With r²SCAN+rVV10, we obtain for Sn2SiS4 (C2/c) a cell volume per atom of 26.0 Å³/atom.

Calculations on K₂NbO₃F (I4mm) with DFT-PBEsol yield a cell volume per atom of 15.2 Å³/atom.

With DFT-r2SCAN, we obtain for Rh₃Zn (I4/mmm) a cell volume per atom of 13.6 Å³/atom.

With r²SCAN+rVV10, we obtain for SrAgO₂ (Cmcm) a cell volume per atom of 15.6 Å³/atom.

Calculations on NaSrPdH₃ (Imm2) with DFT-r2SCAN yield a cell volume per atom of 14.7 Å³/atom.

Calculations on CsBaSb (P-6m2) with r²SCAN+rVV10 yield a cell volume per atom of 54.2 Å³/atom.

Calculations on anti-Ruddlesden–Popper Ba4As2O (I4/mmm) with DFT-HSE06 yield a cell volume per atom of 32.9 Å³/atom.

With DFT-HSE06, we obtain for Dion–Jacobson perovskite RbSr₂Nb₃O₁₀ a cell volume per atom of 14.7 Å³/atom. In the lab, RbSr2Nb3O10 (P4/mmm) shows a volume of 14.48 Å³/atom (diffraction).

With DFT-r2SCAN, we obtain for SrOs₂O₆ (C2/m) a cell volume per atom of 13.6 Å³/atom.

With DFT-PBEsol, we obtain for MgZrTa2O8 (C2/c) a cell volume per atom of 11.4 Å³/atom.

With r²SCAN+rVV10, we obtain for CsRb4SbTe (P4/mmm) a cell volume per atom of 46.3 Å³/atom.

With DFT-r2SCAN, we obtain for IrSbS (Pmn2₁) a cell volume per atom of 19.4 Å³/atom. Measurements on IrSbS (Pca21) find a volume of 18.23 Å³/atom (diffraction).

Calculations on LiO₂ (I4/mmm) with optB86b-vdW yield a cell volume per atom of 10.2 Å³/atom. In the lab, LiO2 (Fm-3m) shows a volume of 8.59 Å³/atom (diffraction).

Calculations on Li5Sn6 (Immm) with r²SCAN+rVV10 yield a cell volume per atom of 21.1 Å³/atom.

With r²SCAN+D4, we obtain for RhTeCl (Pmmn) a cell volume per atom of 23.4 Å³/atom.

With r²SCAN+rVV10, we obtain for YIrC (P4/mmm) a cell volume per atom of 16.5 Å³/atom.

Calculations on RbAg2VO4 (I-42m) with DFT-r2SCAN yield a cell volume per atom of 15.8 Å³/atom.

With DFT-r2SCAN, we obtain for MgMo₂N₃ (R-3m) a cell volume per atom of 9.8 Å³/atom.

Calculations on LiNb₂Se₄ (Pmma) with r²SCAN+D4 yield a cell volume per atom of 20.2 Å³/atom.

With r²SCAN+rVV10, we obtain for PbI2 (Pnma) a cell volume per atom of 38.6 Å³/atom. In experiments on PbI2 (R-3m), the volume is 41.84 Å³/atom (diffraction).

Calculations on MgHf₄Se₈ (R-3m) with DFT-r2SCAN yield a cell volume per atom of 24.2 Å³/atom.

Calculations on AgNbI₂Cl₆ (P-1) (spin-restricted) with optB86b-vdW yield a cell volume per atom of 28.6 Å³/atom.

Calculations on NaSnCl₃ (R-3) with DFT-r2SCAN yield a cell volume per atom of 29.4 Å³/atom.

Calculations on NaHgF₃ (R3c) with DFT-r2SCAN yield a cell volume per atom of 14.7 Å³/atom.

With HSE06+D3, we obtain for Sb(NH2)S (Immm) a cell volume per atom of 14.1 Å³/atom.

Calculations on Zr5Co3Ni (I4mm) with DFT-r2SCAN yield a cell volume per atom of 17.2 Å³/atom.

Calculations on CsPbAs (Imm2) with r²SCAN+rVV10 yield a cell volume per atom of 37.8 Å³/atom.

With DFT-PBE, we obtain for LiGeBr₃ (R-3) a cell volume per atom of 28.3 Å³/atom.

With DFT-r2SCAN, we obtain for SrHgSn₂O₆ (Pmc2₁) a cell volume per atom of 12.9 Å³/atom.

With r²SCAN+rVV10, we obtain for Nb₂BCl₂ (P-3m1) a cell volume per atom of 17.2 Å³/atom.

Calculations on antifluorite Li2S (Fm-3m) with DFT-r2SCAN yield a cell volume per atom of 15.3 Å³/atom. As measured, it has a volume of 15.62 Å³/atom (diffraction).

Calculations on HgCdGeTe₄ (I-4) with r²SCAN+rVV10 yield a cell volume per atom of 32.7 Å³/atom.